Calculations on Hf2TiSiO8 [No. 35] with DFT-r2SCAN (remark: without LO-TO splitting) yield a highest zone-center phonon frequency of 843 cm-1.
With SevenNet-0 (machine-learned potential), we obtain for HfZr3Pd2 [No. 99] (at 8 gigapascals) (remark: without LO-TO splitting) a highest zone-center phonon frequency of 213 cm-1.
Calculations on chalcopyrite CuGaS2 [No. 122] (+1.5% (001) biaxial strain, out-of-plane dimension fixed) with DFT-PBEsol (remark: without LO-TO splitting) yield a highest zone-center phonon frequency of 340 cm-1. Measurements on unstrained CuGaS2 (chalcopyrite, I-42d) find a highest zone-centre phonon of 372 cm⁻¹ (Raman spectroscopy).
With DFT-PBEsol, we obtain for Cd3SnSe4 [No. 121] (remark: without LO-TO splitting) a highest zone-center phonon frequency of 176 cm-1.
Calculations on Ti2MoZn [No. 225] with DFT-PBEsol (remark: without LO-TO splitting) yield a highest zone-center phonon frequency of 246 cm-1.
With DFT-PBEsol, we obtain for MgZn2O3 [No. 156] ((0001) biaxial strain, ε = +1%) (remark: without LO-TO splitting) a highest zone-center phonon frequency of 573 cm-1.
With DFT-r2SCAN, we obtain for K5H4F [No. 12] (remark: without LO-TO splitting) a highest zone-center phonon frequency of 767 cm-1.
Calculations on CsRbKBi [F-43m] with DFT-r2SCAN (remark: without LO-TO splitting) yield a highest zone-center phonon frequency of 93 cm-1.
With PET-OMAD-S+D3(BJ) (machine-learned potential), we obtain for Na2HgSiS2Se2 [No. 5] (remark: without LO-TO splitting) a highest zone-center phonon frequency of 553 cm-1.
With r2SCAN+D3(BJ)-ATM, we obtain for SrYInSnO6 [No. 146] (remark: without LO-TO splitting) a highest zone-center phonon frequency of 645 cm-1.
Calculations on TiAg [P4/mmm] with DFT-r2SCAN (remark: without LO-TO splitting) yield a highest zone-center phonon frequency of 213 cm-1.
With SevenNet-l3i5+D3(BJ) (machine-learned potential), we obtain for AgGa4AlS8 [No. 111] (remark: without LO-TO splitting) a highest zone-center phonon frequency of 441 cm-1.
Calculations on NiRhAl2 [No. 123] with DFT-HSE06 (remark: without LO-TO splitting) yield a highest zone-center phonon frequency of 356 cm-1.
Calculations on Ru with DFT-HSE06 (remark: without LO-TO splitting) yield a highest zone-center phonon frequency of 261 cm-1.
Calculations on Mg2Zn2S3Te [No. 38] (at 3 gigapascals) with DFT-HSE06 (remark: without LO-TO splitting) yield a highest zone-center phonon frequency of 409 cm-1.
Calculations on Zn4SSe3 [No. 156] (at 4.5 gigapascals) with DFT-HSE06 (remark: without LO-TO splitting) yield a highest zone-center phonon frequency of 338 cm-1.